Computed values

Task: estimate the DFT (LDA) result for tetragonal Ag1 In1 Mn2 Te4 (I-42m, No. 121) (-1.5% isotropic strain within the (001) plane).
Answer: max. atomic spin moment m_s 4.581 Bohr magnetons

Task: estimate the OFR2 result for tetragonal Co2 Si2 Ta1 (I4/mmm, No. 139).
Answer: cell volume per atom 12.4 Å3/atom

Q: What does PET-MAD-S 1.6 (machine-learned potential) give for NaSrAlH6 (F-43m)?
A: The cell volume per atom is 11.3 Å3/atom.

Q: What does MACE-MPA-0+D3(BJ) (machine-learned potential) give for monoclinic Bi2 Ge2 Se3 Te3 (Cm, No. 8)?
A: The K_0 is 26 GPa.

Task: estimate the DFT-r2SCAN result for tetragonal Ag2 Te4 Ti1 Zn1 (I-4, No. 82).
Answer: unit cell dimension a 6.344 Å, unit cell dimension c 12.25 Å, calculated density 5.655 g/cm^3 and average nearest-neighbor distance ⟨d_NN⟩ 2.673 Å

Task: estimate the DFT-PBEsol result for cubic Ir1 Mg1 Pt1 Sc1 (F-43m, No. 216) (remark: doubtful).
Answer: density of electronic states g(E) within roughly 0.2 eV on either side of the Fermi level 0.327 states/eV per atom

Task: estimate the r²SCAN-L result for orthorhombic Au1 Se3 Sr1 Y1 (Cmcm, No. 63).
Answer: heat of formation -1.59 eV atom⁻¹

Task: estimate the r²SCAN+SOC result for BaSrZn2SiAl (P3m1).
Answer: cell volume per atom 26.9 Å3/atom

Q: What does SevenNet-l3i5 (machine-learned potential) give for monoclinic Br1 Cl5 Rb2 Te1 (Cm, No. 8)?
A: The transverse elastic wave velocity in the polycrystal is 0.764 km s⁻¹ and the Debye temperature Θ_D from the average sound velocity is 79.32 K.

Q: What does DFT-r2SCAN give for orthorhombic Al1 As3 Ga3 P1 (Pmm2, No. 25)?
A: The heat of formation is -0.52 eV atom⁻¹.

Task: estimate the DFT-PBEsol result for Ag4Au2TaNbSe4S4 (Pmm2).
Answer: K_0 31 GPa

Q: What does DFT-PBEsol give for orthorhombic Ba1 Ca1 Fe1 O5 Sr1 (Imm2, No. 44) (pressure: 8 GPa)?
A: The cell volume per atom is 12.7 Å3/atom.

Q: What does DFT-r2SCAN give for tetragonal Ag1 O1 Sc1 (P4/nmm, No. 129)?
A: The heat of formation is -2.11 eV atom⁻¹.

Q: What does SevenNet-0+D3(BJ) (machine-learned potential) give for monoclinic Ga1 In3 S1 Se3 (Cm, No. 8) (+1.5% [001] uniaxial strain, lateral dimensions fixed)?
A: The lowest optical phonon frequency at Γ (imaginary shown as negative) is 30.02 1/cm.

Task: estimate the DFT-r2SCAN result for hexagonal Hf1 N2 Sc1 (P6_3/mmc, No. 194).
Answer: unit cell dimension a 3.174 Å, unit cell dimension c 10.60 Å, calculated density 9.027 g/cm^3 and average nearest-neighbor distance ⟨d_NN⟩ 2.242 Å

Task: estimate the DFT-r2SCAN result for monoclinic Al2 C1 Fe2 La2 (C2/m, No. 12).
Answer: cell volume per atom 19.1 Å3/atom

Task: estimate the rev-vdW-DF2 result for TaTe2H (R3m) (remark: doubtful).
Answer: reciprocal of the direction-averaged inverse hole effective mass 0.395 m₀

Task: estimate the r²SCAN+D3(BJ)-ATM result for monoclinic Nb4 W5 (C2/m, No. 12).
Answer: density of electronic states g(E) within roughly 0.2 eV on either side of the Fermi level 0.526 states/eV per atom

Q: What does WC give for trigonal C2 Ga2 Nb3 V1 (P3m1, No. 156)?
A: The density of electronic states g(E) within roughly 0.2 eV on either side of the Fermi level is 0.485 states/eV per atom.

Task: estimate the DFT-PBEsol result for orthorhombic As2 Ba1 Mn1 Ni1 (F222, No. 22).
Answer: magnetic moment 0.57 Bohr magnetons per atom

Task: estimate the PET-MAD-S 1.6 (machine-learned potential) result for tetragonal Ag2 Rh5 (I4/mmm, No. 139).
Answer: G_H 87.73 GPa, Young's modulus E in the Hill approximation 225.8 GPa, C11 337.7 GPa, C12 79.64 GPa, C13 129.3 GPa and C33 241.7 GPa

Q: What does DFT-HSE06 give for rhombohedral Cu1 Lu1 O2 (R-3m, No. 166) (+2% isotropic strain within the (10-10) plane)?
A: The unit cell dimension a is 3.424 Å, the unit cell dimension c is 17.48 Å, the calculated density is 7.468 g/cm^3, the average nearest-neighbor distance ⟨d_NN⟩ is 1.949 Å, the distance from copper to the closest atom in its first coordination shell is 1.852 Å and the longest Cu–neighbour distance in the first coordination sphere is 1.852 Å.

Q: What does DFT-PBEsol give for monoclinic La2 Na1 S6 Ta1 (P2_1/c, No. 14)?
A: The ω_max(Γ) of the simulation cell is 380.8 1/cm.

Task: estimate the DFT (LDA) result for tetragonal HfO2 (pressure: 5 GPa).
Answer: cell volume per atom 10.4 Å3/atom
Experimentally, HfO2 (P21/c) at ambient pressure has a volume of 11.53 Å³/atom (diffraction).